DFT results

When strontium polonide (Fm-3m, cubic) is calculated with rSCAN, the mean atomic volume is 40.4 Å³ per atom. When SrPo (Fm-3m) is measured, the volume is 39.23 Å³/atom (diffraction). We ran GGA-PBEsol on potassium vanadium oxide (K3VO8) (I-42m, tetragonal) and found that its mean atomic volume is 14.2 Å³ per atom. We ran r²SCAN on yttrium copper tin sulfide (Y3CuSnS7) (P63, hexagonal) (biaxially strained by +1% in the (0001) plane) and found that its ΔE vs. the undeformed cell is 1.280 meV/atom and its average in-plane stress (σxx + σyy)/2 (tensile > 0) is 0.958 GPa. We ran rev-vdW-DF2 on AuGaSTe (I212121, orthorhombic) and found that its mean atomic volume is 25.9 Å³ per atom.